Computed values

Formula	Space group	Case	Method	Result	measured
orthorhombic CsRbSnBrI₅	Imm2, no. 44	-	PET-MAD-S 1.6 (machine-learned potential)	lowest Γ-point phonon frequency excluding acoustic modes (imaginary reported as negative) -28.41 cm⁻¹	-
trigonal GaAl₂N₃	P3m1, no. 156	-	GGA-PBEsol	lowest Γ-point phonon frequency excluding acoustic modes (imaginary reported as negative) 144.6 cm⁻¹; mean electronic dielectric constant ε∞ 4.984; n_avg (long-wavelength limit, mean over directions) 2.232; optical anisotropy Δn (ne − no) -0.003	GaAl2N3 (alloy, P63mc): refractive index = 2.174 (film, in the basal plane, prism coupling at 632.8 nm)
MoCoAl10	R-3	-	PET-OMat-S (machine-learned potential)	lowest Γ-point phonon frequency excluding acoustic modes (imaginary reported as negative) 108.1 cm⁻¹	-
trigonal ordered MgSe₀.₂₅Te₀.₇₅	P3m1, no. 156	-1% biaxial strain in the (0001) plane	GGA-PBE	lowest Γ-point phonon frequency excluding acoustic modes (imaginary reported as negative) 30.87 cm⁻¹; mean electronic dielectric constant ε∞ 5.340; n_avg (long-wavelength limit, mean over directions) 2.311	-